At the HSE level, SrZnSi (P63/mmc) shows a volume of 24.1 Å³ per atom.
At the MACE-MPA-0 (machine-learned potential) level, pyrite-type PbO2 shows a volume of 13.6 Å³ per atom. When PbO2 (P42/mnm) is measured, the volume is 13.87 Å³/atom (diffraction).
At the PET-OMAD-S (machine-learned potential) level, MoAuZn (P4mm) shows a volume of 15.1 Å³ per atom.
At the GGA-PBEsol level, rock-salt BaO (Fm-3m) shows a volume of 20.7 Å³ per atom.
At the r²SCAN level, Cs2MgH4 (I4/mmm) shows a volume of 19.5 Å³ per atom. In experiments on Cs2MgH4 (Pnma), the volume is 23.59 Å³/atom (diffraction).
At the HSE level, LaSe2 (Immm) (+0.75% biaxial strain in the (010) plane) shows a volume of 29.9 Å³ per atom.
According to GGA-PBEsol, smithsonite (ZnCO3) (R-3c) has a volume of 9.3 Å³ per atom. Experiment gives ZnCO3 (R-3c) a volume of 9.39 Å³/atom (diffraction).
At the r2SCAN+D3(BJ) level, MgAcGeBr (R-3m) shows a volume of 30.7 Å³ per atom.
At the r2SCAN+rVV10+SOC level, Pb3CdTeS3 (Pmmm) shows a volume of 26.8 Å³ per atom.
According to rMS-RPBEl, La6LuScO2 (Fm-3m) (+0.5% biaxial strain in the (001) plane) has a volume of 27.3 Å³ per atom.
At the r²SCAN level, CsNdS2 (R-3m) shows a volume of 31.3 Å³ per atom.
At the rVV10 level, CeCoSi2 (Cmcm) shows a volume of 17.1 Å³ per atom.